First-principles data

When ordered Ta₀.₅Nb₀.₅C (space group R3̄m, No. 166) is calculated with GGA-PBEsol, the V/N is 11.1 Å3/atom.
When AlRuBi₂O₆ (space group Fm3̄m, No. 225) is calculated with PET-OMat-S (machine-learned potential), the V/N is 11.7 Å3/atom.
We ran GGA-PBEsol on D03 GaFe₃ (space group Fm3̄m, No. 225) and found that its V/N is 11.6 Å3/atom. Experiment gives GaFe3 (Pm-3m) a volume of 12.45 Å³/atom (diffraction).
When ZrNbSe4 (space group P-3m1) is calculated with PBE+D3(BJ), the V/N is 22.3 Å3/atom.
When CuMnP (space group P4/nmm) (-1.2% uniaxial strain along [100]) is calculated with GGA-PBE, the V/N is 12.4 Å3/atom.
When PtAu (space group R-3m) is calculated with EAM (force field), the V/N is 17.1 Å3/atom.
When tetragonal ZrO₂ (+0.5% [001] uniaxial strain) is calculated with rigid-ion Morse (force field) (remark: doubtful), the V/N is 11.0 Å3/atom. Measurements on unstrained ZrO2 (P42/nmc) find a volume of 11.13 Å³/atom (diffraction).
When AgPt₃ (space group Cmmm, No. 65) is calculated with PET-OMat-S (machine-learned potential), the V/N is 15.9 Å3/atom. Experiment gives AgPt3 (Pm-3m) a volume of 14.83 Å³/atom (diffraction).
We ran GGA-PBE on RbCdGeAs2 (space group P-1) and found that its V/N is 29.4 Å3/atom. Experimentally, RbCdGeAs2 (P-1) has a volume of 27.30 Å³/atom (173 K, diffraction).
We ran GGA-PBEsol on Al₂In₄P₅As (space group Pmm2, No. 25) and found that its V/N is 24.0 Å3/atom.
We ran PET-OMat-S (machine-learned potential) on SrRuO3 (space group I4/mcm) (+1% uniaxial strain along [001]) and found that its V/N is 12.5 Å3/atom. Measurements on unstrained SrRuO3 (Pnma) find a volume of 12.08 Å³/atom (diffraction).
When PbLi₂GeSe₄ (space group I4̄, No. 82) is calculated with PET-MAD-S 1.6 (machine-learned potential), the V/N is 27.9 Å3/atom.